1. bixbyite In2O3 (Ia-3), -1.2% (001) biaxial strain: GW (G₀W₀@r2SCAN) computed lowest direct band-gap energy E_dir 2.079 eV [lab value: unstrained In2O3 (Ia-3): optical gap 3.7 eV (roughly, the onset of strong absorption, above a weak onset, at an unstated temperature)]
2. rhombohedral ordered Cd0.25Hg0.5Zn0.25Te (R3m): PBE0 computed lowest direct band-gap energy E_dir 1.161 eV
3. tetragonal ordered Ta2W0.5Mo0.5 (P4/mmm): PBEsol (remark: without LO-TO splitting) highest phonon wavenumber at q = 0 (without LO–TO splitting) 218 cm-1
4. trigonal InAl2N3 (P3m1), +1.5% (10-10) biaxial strain: r2SCAN volume per atom 12 Å³ per atom